DFT results

Within r2SCAN, ordered CdSe₀.₂₅Te₀.₇₅ in Pmm2, No. 25 (-4.5% (100) biaxial strain) is found to have a reciprocal of the direction-averaged inverse hole effective mass of 0.234 m₀ and a mean in-plane stress (negative in compression) of -2.954 GPa.
Within MACE-MPA-0 (machine-learned potential), ordered Ge₀.₅Si₀.₅C in P3m1, No. 156 ((11-20) biaxial strain, ε∥ = +3.6%, ε⊥ = 0) is found to have an energy difference ΔE with respect to the unstrained lattice of 39.25 meV per atom and a mean in-plane stress (negative in compression) of 14.22 GPa.
TaCu in R-3m was studied in PET-OMat-S (machine-learned potential), where its bulk elastic modulus equals 164 GPa.
TiSiP₂O in Cc, No. 9 was studied in PBE, where its average volume per atom equals 19.6 Å^3/atom.
Measurements on MoTe2 (P63/mmc) find a volume of 24.96 Å³/atom (diffraction). 2H-MoTe2 in P63/mmc was studied in rev-vdW-DF2, where its average volume per atom equals 25.3 Å^3/atom.
Within LDA, W2Se3Te in P-3m1 is found to have a reciprocal of the direction-averaged inverse hole effective mass of 0.938 m₀.
Experiment gives unstrained BN (P63/mmc) a volume of 9.04 Å³/atom (diffraction). h-BN in P6₃/mmc, No. 194 (+1.2% [1-100] uniaxial strain) was studied in rev-vdW-DF2, where its average volume per atom equals 9.0 Å^3/atom.
Within SevenNet-0 (machine-learned potential), ordered BiSc₂In₀.₅Ga₀.₅N₄ in Cmmm, No. 65 is found to have a frequency of the lowest Γ-point optical mode (negative values denote imaginary frequencies) of -77.48 1/cm.
AsSbSeTe2 in R3m was studied in r²SCAN+rVV10, where its electron effective mass equals 0.35 m₀.
Within r2SCAN, HfPtSi in Pnma (+0.5% biaxial strain in the (001) plane) is found to have an energy difference ΔE with respect to the unstrained lattice of 0.861 meV per atom and a mean in-plane stress (negative in compression) of 1.756 GPa.
In the lab, ZnO (P63mc) shows a volume of 11.80 Å³/atom (diffraction). ZnO in P4/nmm, No. 129 was studied in vdW-DF2, where its average volume per atom equals 14.6 Å^3/atom.
Within r2SCAN, WNi₃GeSi₃ in Pm, No. 6 is found to have an average volume per atom of 13.0 Å^3/atom.
Within MACE-MPA-0 (machine-learned potential), VAlO₃ in R32, No. 155 ((0001) biaxial strain, ε∥ = +1.5%, ε⊥ = 0) is found to have an energy difference ΔE with respect to the unstrained lattice of 6.704 meV per atom and a mean in-plane stress (negative in compression) of 7.131 GPa.
Within PBE+U, Ni7SnO12 in R-3 is found to have a largest atomic spin magnetic moment of 1.760 μ_B.
HfSnGe2O8 in Cmm2 (-2.4% biaxial strain in the (010) plane) was studied in LDA, where its electron effective mass equals 0.30 m₀.
Within PBE, Bi-IV in Cmce (+0.5% biaxial strain in the (001) plane) is found to have a density of states within about 0.2 eV of the Fermi energy of 0.544 states/eV per atom, an energy difference ΔE with respect to the unstrained lattice of 0.240 meV per atom and a mean in-plane stress (negative in compression) of 0.340 GPa.
In the lab, HgI (I4/mmm) shows a volume of 35.39 Å³/atom (diffraction). moschelite (HgI) in I4/mmm was studied in SevenNet-0+D3(BJ) (machine-learned potential), where its average volume per atom equals 35.1 Å^3/atom.
Fe2W in P63/mmc was studied in PBEsol (remark: doubtful), where its magnetic moment equals 0.39 μB/atom.
Within LAK, RuIrSi₂ in P2₁, No. 4 (remark: doubtful: it includes the strain energy of another functional's geometry) is found to have a formation energy of -0.54 eV/atom.
Within HSEsol, GaAlNSb in P3m1, No. 156 is found to have a theoretical bandgap of 0.00 eV.
Within MACE-MPA-0 (machine-learned potential), Pb2LaNbO6 in Pmm2 is found to have an average volume per atom of 18.2 Å^3/atom.
Within PBEsol, AlBN₂ in R3m, No. 160 is found to have an average volume per atom of 8.2 Å^3/atom.
Within PBEsol, Ni3Sn2Bi2 in C2/m is found to have a length of lattice vector a of 12.41 angstrom, a b of 4.085 angstrom, a c-axis length of 5.446 angstrom, a theoretical density of 10.42 g/cm^3, a mean nearest-neighbor separation of 2.626 angstrom and a lattice angle β of the conventional cell of 106.4 degrees.
Co₃ZnF₈ in P2/m, No. 10 (-1.5% [010] uniaxial strain) was studied in PBE, where its average volume per atom equals 12.0 Å^3/atom.
ordered Cd₀.₅Hg₀.₅Se₀.₅Te₀.₅ in P3m1, No. 156 (-1% [0001] uniaxial strain) was studied in Stillinger-Weber (force field), where its energy difference ΔE with respect to the unstrained lattice equals 0.601 meV per atom and its uniaxial stress (+ tensile, − compressive) equals -0.628 GPa.
Within PBE+D3(BJ), SbB₃N₄ in Pmm2, No. 25 is found to have an average volume per atom of 13.1 Å^3/atom.
A nanosheet of ordered InSe₀.₅S₀.₅ (uniaxially strained by +2.4% along a shortest lattice vector) was studied in PBE, where its resulting in-plane strain in the transverse direction equals -0.684 %.
La₂RuAlO₆ in P4/mmm, No. 123 (at p = 3 GPa) was studied in RPBE, where its theoretical bandgap equals 0.00 eV.
Within PBEsol, KScZr₂O₆ in Pmm2, No. 25 is found to have an average volume per atom of 14.2 Å^3/atom.
Within PBEsol, Cu2InGaTe4 in I-4 (+1.5% uniaxial strain along [001]) is found to have a strain averaged over the two transverse directions of -0.542 %.
InNbS₄ in P-6m2, No. 187 was studied in PBE+D3(BJ), where its density of states within about 0.2 eV of the Fermi energy equals 0.973 states/eV per atom.
Experimentally, CoFe0.5Al0.5 (Pm-3m) has an ordered moment of 2.68 μB (film, 10 nm, for Fe, 300 K, XMCD sum rules). Within PBE, full-Heusler Co₂FeAl is found to have a largest atomic spin magnetic moment of 2.740 μ_B, a ν_VRH of 0.273, a longitudinal wave velocity of the polycrystalline aggregate of 6.701 km s⁻¹, a transverse elastic wave velocity in the polycrystal of 3.744 km s⁻¹ and a Debye temperature derived from elastic moduli of 548.9 K.